cristobalite-type BAsO4, uniaxial strain ∥ [110]: +2% by PET-OMAD-S+D3(BJ) (machine-learned potential) => volume 11.5 Å³ per atom [experimental value: unstrained BAsO4 (I-4): volume = 11.26 Å³/atom (diffraction)]
B2AsP (R3m) by DFT-PBEsol => volume 12.6 Å³ per atom
NiWO4 (Cmmm, #65), FM by rev-vdW-DF2 => volume 10.6 Å³ per atom [experimental value: NiWO4 (P2/c): volume = 10.65 Å³/atom (diffraction)]
NbO2 (I41/a, #88), uniaxial strain ∥ [001]: -2.4% by DFT-PBEsol => volume 11.4 Å³ per atom
PtCu3Al6 (Pm, #6), uniaxial strain ∥ [001]: -2% by PET-MAD-S 1.6 (machine-learned potential) => volume 14.8 Å³ per atom
β-MnO2 (P42/mnm, #136) by DFT-PBEsol => volume 9.0 Å³ per atom [experimental value: volume = 9.26 Å³/atom (diffraction)]
SnGeSi10 (Cm, #8), under biaxial strain of -2% in the (100) plane by MACE-MPA-0 (machine-learned potential) => volume 21.2 Å³ per atom
PtPdNi2Ge4 (Pm) by MACE-MPA-0 (machine-learned potential) => volume 15.3 Å³ per atom
Zn2STe (P3m1, #156) by DFT (LDA) => volume 22.8 Å³ per atom
LiCdAuSn (F-43m, #216) by r2SCAN+D3(BJ) => volume 18.7 Å³ per atom
delta-WN (P-6m2, #187) by revPBE => volume 10.4 Å³ per atom [experimental value: volume = 10.23 Å³/atom (diffraction)]
Er2CH2 (I-4m2, #119) by DFT-PBEsol => volume 20.3 Å³ per atom